Calculated properties

Within CAM-B3LYP, TaAlBa₂O₆ (Fm3̄m, No. 225) (uniaxial strain ε = +1% along [001]) is found to have a computed minimum direct band gap of 8.286 eV. Within GFN1-xTB (tight binding), 2H-WSe2 (P63/mmc) (+3% shear strain between [11-20] and [0001]) (remark: doubtful: it relaxed to a cell whose proportions differ from the given one's by over 8%) is found to have a strain-induced change in total energy of 0.872 meV atom⁻¹ and a tangential stress of 0.478 GPa. Within MACE-MPA-0 (machine-learned potential), AlYO₃ (P6₃cm, No. 185) is found to have an average volume per atom of 12.0 Å3/atom. Experimentally, AlYO3 (P63/mmc) has a volume of 12.34 Å³/atom (diffraction). Within HISS, Cu₅Si (P6̄2m, No. 189) (uniaxial strain ε = -2% along [112̄0]) is found to have a computed band gap of 0.00 eV. AlCoRu (Cmcm, No. 63) (ε_biax = +1.6% in the (001) plane) was studied in PET-OMat-S (machine-learned potential) (remark: without LO-TO splitting), where its maximum zone-center phonon frequency (no LO-TO splitting) equals 401 cm^-1. Pb5C4Ge (I-4) was studied in HSE06, where its average volume per atom equals 20.4 Å3/atom. Within GGA-PBEsol, Nb₂MgO₆ (P2₁/c, No. 14) is found to have an enthalpy of formation of -2.72 eV/atom. In the lab, Nb2MgO6 (Pbcn) shows a formation enthalpy of -2576 kJ/mol, or -2.966 eV/atom (powder, DSC heat of reaction of MgO with Nb2O5). L12 Rh₃Ta (Pm3̄m, No. 221) (uniaxial strain ε = +2.4% along [001]) was studied in PET-OMAD-S (machine-learned potential), where its strain-induced change in total energy equals 7.243 meV atom⁻¹ and its axial stress under uniaxial loading (tensile positive) equals 6.878 GPa. Within LDA+SOC, ZnSiAs2 (R3m) is found to have a density of electronic states g(E) within roughly 0.2 eV on either side of the Fermi level of 0.152 states/eV per atom and a ⟨vF⟩ of 4.298 10⁵ m/s. Within MACE-MPA-0 (machine-learned potential), MoFe2Rh (I4/mmm) is found to have an elastic constant C44 of 127.4 GPa, a Hill-averaged Poisson ratio of 0.309, a speed of sound (longitudinal, polycrystalline) of 5.593 km/s, a vt (polycrystal) of 2.940 km/s and a θD from elastic constants of 415.6 K. AlTi₃In₃As₇ (R3m, No. 160) was studied in HSE06, where its magnetization M equals 0.13 μ_B/atom. Within GGA-PBEsol, CuRuZr₄ (P4/mmm, No. 123) is found to have a frequency of the lowest Γ-point optical mode (negative values denote imaginary frequencies) of 75.46 cm^-1, a phonon resistivity ρph perpendicular to c at room temperature of 17.91 micro-ohm cm, an e-ph resistivity at room temperature (I ∥ c) of 49.86 micro-ohm cm, an electron-phonon coupling constant λ of 0.332 and an electronic MFP λe (T = 300 K) of 6.974 nm. TiNiSi4 (R-3m) (+0.75% uniaxial strain along [11-20]) was studied in GGA-PBEsol, where its average volume per atom equals 14.5 Å3/atom. GaY₂La (P4/mmm, No. 123) was studied in PET-MAD-S 1.6 (machine-learned potential) (remark: without LO-TO splitting), where its maximum zone-center phonon frequency (no LO-TO splitting) equals 147 cm^-1. MoNbS₃Se (P3m1, No. 156) was studied in r2SCAN+D3(BJ) (remark: without LO-TO splitting), where its maximum zone-center phonon frequency (no LO-TO splitting) equals 427 cm^-1. Within GGA-PBEsol, Sn₄S₅ (I4/m, No. 87) (ε_biax = +1.2% in the (110) plane) is found to have a density of electronic states g(E) within roughly 0.2 eV on either side of the Fermi level of 0.432 states/eV per atom, a strain-induced change in total energy of 1.930 meV atom⁻¹ and an average in-plane stress (σxx + σyy)/2 (tensile > 0) of 1.075 GPa.